Simulation summary

| formula | space group | system | experiment | theory | remark | result |
|---|---|---|---|---|---|---|
| Sr2SeH2 | I4/mmm | +2.25% shear strain between [110] and [001] | - | r2SCAN meta-GGA | without LO-TO splitting | top zone-centre optical mode 959 cm-1 |
| Ag3S2SbSe2 | No. 5 | - | - | PET-OMAD-S (machine-learned potential) | - | E_form -0.08 eV per atom |
| SrSnSb2O8 | C2/m | - | - | r²SCAN+D3(BJ)-ATM | without LO-TO splitting | top zone-centre optical mode 818 cm-1 |
| AlNbRu2 | No. 225 | - | volume = 14.43 Å³/atom (diffraction) | MS1 | - | V/N 14.5 A^3/atom |
| IrMgNiSc | No. 216 | - | - | GGA-PBEsol | - | N(E) within ~0.2 eV of EF 0.366 states/eV per atom; Fermi velocity averaged over the Fermi surface 4.088 10⁵ m/s; Hill-averaged shear modulus GH 49.02 GPa; isotropic Young's modulus in the Voigt–Reuss–Hill (VRH) scheme 131.5 GPa; second-order elastic constant C11 169.0 GPa; second-order elastic constant C12 122.2 GPa |
| Al2As3Ga | No. 44 | - | - | HSE06 hybrid DFT | - | V/N 22.9 A^3/atom |
| AgCu3Hg2 | No. 164 | - | - | PET-OMat-S (machine-learned potential) | - | second-order elastic constant C44 17.80 GPa; ν_VRH 0.408; longitudinal wave speed cL in a polycrystal 3.197 km/s; transverse wave speed cT in a polycrystalline solid 1.262 km/s; elastic-constant Debye temperature TD 168.8 K |
| AgAl7 | No. 65 | - | - | BEEF-vdW | - | V/N 16.6 A^3/atom |
| NbAs2 | C2/m | -1.5% biaxial strain in the (100) plane | - | GGA-PBEsol | - | strain energy Es 6.706 meV per atom; average in-plane stress (σxx + σyy)/2 (tensile > 0) -4.114 GPa |
| InPt2SiSr2 | No. 99 | - | - | HSEsol+SOC | - | V/N 24.7 A^3/atom |
| AsCd4P7 | No. 3 | - | - | PET-OMAD-S (machine-learned potential) | - | V/N 22.1 A^3/atom |
| Zr3NiO | Cmcm | -0.75% biaxial strain in the (010) plane | - | GGA-PBEsol | - | V/N 15.5 A^3/atom |
| Hf2SbW | No. 123 | - | - | WC | doubtful: it includes the strain energy of another functional's geometry | E_form -0.19 eV per atom |
| C2SbSnZr4 | No. 187 | - | - | GGA-PBEsol | - | E_form -0.89 eV per atom |
| Br2Cl4GaGeRb | No. 5 | - | - | PBEsol+D3(BJ) | doubtful: it includes the strain energy of another functional's geometry | mixing enthalpy with respect to P312 RbGaGeBr6 and P312 RbGaGeCl6 -1.898 meV per atom |
| Sr3LaY3O9 | R3 | on the lattice of Ba3LaY3O9 | - | r2SCAN meta-GGA | - | static dielectric constant 25.6 |
| La2YFeRu2Si6 | C2 | - | - | r2SCAN meta-GGA | - | V/N 18.4 A^3/atom |
| CaGa6Ni | No. 123 | - | - | optB86b-vdW | - | N(E) within ~0.2 eV of EF 0.286 states/eV per atom |
| Hg5Se2Te3 | No. 160 | - | - | GAM | without LO-TO splitting | top zone-centre optical mode 141 cm-1 |
| F4O2OsRb2 | No. 12 | +0.75% shear strain between [010] and [100] | - | r²SCAN+D3(BJ)-ATM | - | strain energy Es 0.050 meV per atom; shear stress τ 0.133 GPa |
| SnSr2Te3 | No. 12 | - | - | MACE-MPA-0 (machine-learned potential) | - | V/N 36.5 A^3/atom |
| Li2GeO3 | P212121 | - | - | DFT-LDA | doubtful: it includes the strain energy of another functional's geometry | E_form -2.14 eV per atom |
| HfGe3Si2N8 | R3m | - | - | r2SCAN meta-GGA | doubtful | orientation-averaged phonon thermal conductivity at 300 K 10.62 W/(m·K); lattice thermal conductivity in the c direction at 300 K 9.906 W/(m·K); average lattice thermal conductivity of the isotopically pure crystal at 300 K 10.78 W/(m·K) |
| cubic indium mononitride | - | +1.2% uniaxial strain along [111] | unstrained InN (zincblende, F-43m): band gap = 0.61 eV (direct) | PBEsol0 | - | calculated min. direct gap 0.982 eV |